Simulation summary

formula  symmetry  system  theory  remark  result  experiment
TiIr3O8  R-3, #148  N_O (next to 3 Ir), 1 in 16  r²SCAN  -  lattice parameter a 6.960 Å; cell parameter along the c axis 8.386 Å; mean dopant–neighbour distance over the 3 closest atoms 1.926 Å; relative variation of the volume per atom 0.074 %  -
TaTi2Sn2Se10  P3m1, #156  -  r²SCAN+D3(BJ)  -  lattice parameter a 3.654 Å; cell parameter along the c axis 30.79 Å  -
Ba2AuS2Br  R-3m, #166  -  GGA-PBEsol  -  lattice parameter a 5.043 Å; cell parameter along the c axis 30.02 Å; ρ_calc 4.639 g/cc; mean nearest-neighbor separation 2.734 Å; avg. distance from Br to its 12 NNs 3.765 Å  -
ZrSnS4  Cm, #8  -  HSE06+D3  -  lattice parameter a 25.15 Å; b-axis length 3.643 Å; cell parameter along the c axis 6.394 Å; ρ_calc 3.961 g/cc; mean nearest-neighbor separation 2.544 Å; angle between the a and c axes of the conventional cell 104.6 degrees  -
Pt2CuGa3  R-3c, #167  -  r²SCAN  -  lattice parameter a 6.618 Å; cell parameter along the c axis 15.71 Å  -
Cu2GeTe3  Imm2  -  r²SCAN  -  lattice parameter a 4.289 Å; b-axis length 12.65 Å; cell parameter along the c axis 5.931 Å; ρ_calc 6.013 g/cc; mean nearest-neighbor separation 2.566 Å; smallest interatomic separation 2.554 Å  a = 4.212 Å (X-ray powder diffraction, on the paper's own axes); Cu2GeTe3 (diamond type): density = 6.11 g/cm³ (calculated from lattice constant, X-ray)
Hf3RhCu2Al3  P31m, #157  Ag_Rh, 1 in 6  r²SCAN  -  lattice parameter a 6.497 Å; cell parameter along the c axis 4.044 Å; mean dopant–neighbour distance over the 9 closest atoms 2.701 Å; relative variation of the volume per atom 0.429 %  -
Y3CuZn2  P4/mmm, #123  -  r²SCAN  doubtful: the k-mesh, or the interpolation on it, may be too coarse  lattice parameter a 3.526 Å; cell parameter along the c axis 10.62 Å  -
Y2SSe2  Cmcm, #63  -  r²SCAN  -  lattice parameter a 3.970 Å; b-axis length 13.07 Å; cell parameter along the c axis 9.533 Å  -
Cu2GeSe3  Cc, #9  -  r²SCAN  -  lattice parameter a 6.784 Å; b-axis length 11.82 Å; cell parameter along the c axis 6.827 Å; ρ_calc 5.609 g/cc; mean nearest-neighbor separation 2.385 Å; angle between the a and c axes of the conventional cell 109.2 degrees  a = 6.77, b = 11.862, c = 6.771 Å (single crystal, 293 K, single-crystal X-ray diffraction, on the paper's own axes); Cu2GeSe3 (tetragonal): density = 5.57 g/cm³ (directly measured)
BaLa2ZnO5  I4/mcm, #140  Ga_Zn, 1 in 4  r²SCAN  -  lattice parameter a 6.919 Å; cell parameter along the c axis 11.54 Å; mean dopant–neighbour distance over the 4 closest atoms 1.855 Å; relative variation of the volume per atom 0.026 %  -
Na3TeF  Pm-3m  I substituting for Te, 1 in 8  r²SCAN  -  lattice parameter a 4.707 Å; mean dopant–neighbour distance over the 12 closest atoms 3.417 Å; relative variation of the volume per atom 3.058 %  -
Sc4Ag2ZnGa  R-3m, #166  Mg_Sc (next to 4 Ag, 3 Ga and 1 Zn), 1 in 16  r²SCAN  -  lattice parameter a 4.772 Å; cell parameter along the c axis 23.45 Å; mean dopant–neighbour distance over the 8 closest atoms 2.940 Å; relative variation of the volume per atom -0.533 %  -
Ti8Ta2C5  P-1, #2  -  GGA-PBEsol  -  lattice parameter a 3.057 Å; b-axis length 5.921 Å; cell parameter along the c axis 11.05 Å  -
Ge2PtSe2Te2  -  Sb substituting for Ge in a sheet, 1 in 10  r²SCAN  -  lattice parameter a 3.859 Å; b-axis length 11.53 Å; thickness between the outermost atoms 6.408 Å; mean dopant–neighbour distance over the 4 closest atoms 2.712 Å; relative change in area per atom 1.876 %  -
TlCdCl3  Imma, #74  Se_Cl (site 2 of 2), 1 in 18  HSE  -  lattice parameter a 7.330 Å; b-axis length 10.33 Å; cell parameter along the c axis 7.437 Å; mean dopant–neighbour distance over the 2 closest atoms 2.697 Å; relative variation of the volume per atom 0.887 %  -
PtPd3Te8  P-3m1, #164  Fe_Pd (site 2 of 2), 1 in 9  r²SCAN  -  lattice parameter a 4.042 Å; cell parameter along the c axis 21.27 Å; mean dopant–neighbour distance over the 6 closest atoms 2.571 Å; relative variation of the volume per atom -0.831 %  -
La2Cu2O5  Pbam, #55  Hf_La, 1 in 8  r²SCAN  -  lattice parameter a 5.494 Å; b-axis length 10.59 Å; cell parameter along the c axis 3.838 Å; mean dopant–neighbour distance over the 10 closest atoms 2.524 Å; relative variation of the volume per atom 0.394 %  -
Cu2ZnSnSe4  I-42m, #121  Si_Sn, 1 in 4  r²SCAN  -  lattice parameter a 5.649 Å; cell parameter along the c axis 11.34 Å; mean dopant–neighbour distance over the 4 closest atoms 2.333 Å; relative variation of the volume per atom -2.201 %  -
ScAg4  I4/m, #87  -  r²SCAN  -  lattice parameter a 6.607 Å; cell parameter along the c axis 4.064 Å; ρ_calc 8.918 g/cc; mean nearest-neighbor separation 2.912 Å; smallest interatomic separation 2.910 Å  a = 6.574, c = 4.069 Å (diffraction)
InGa5PAs5  P2, #3  -  r²SCAN  -  lattice parameter a 5.707 Å; b-axis length 5.707 Å; cell parameter along the c axis 9.005 Å  -
Cu3Au-type Ni3Sn  -  Hf_Sn, 1 in 8  r²SCAN  -  lattice parameter a 3.688 Å; mean dopant–neighbour distance over the 12 closest atoms 2.606 Å; relative variation of the volume per atom 0.010 %  -
Zr4CoPd  P4/mcc  -  r²SCAN  -  lattice parameter a 6.493 Å; cell parameter along the c axis 5.469 Å; ρ_calc 7.638 g/cc; mean nearest-neighbor separation 2.699 Å; smallest interatomic separation 2.692 Å  -
In6NP4As  R3, #146  Si_P (site 2 of 2), 1 in 8  r²SCAN  -  lattice parameter a 7.082 Å; cell parameter along the c axis 20.11 Å; mean dopant–neighbour distance over the 4 closest atoms 2.569 Å; relative variation of the volume per atom 0.742 %  -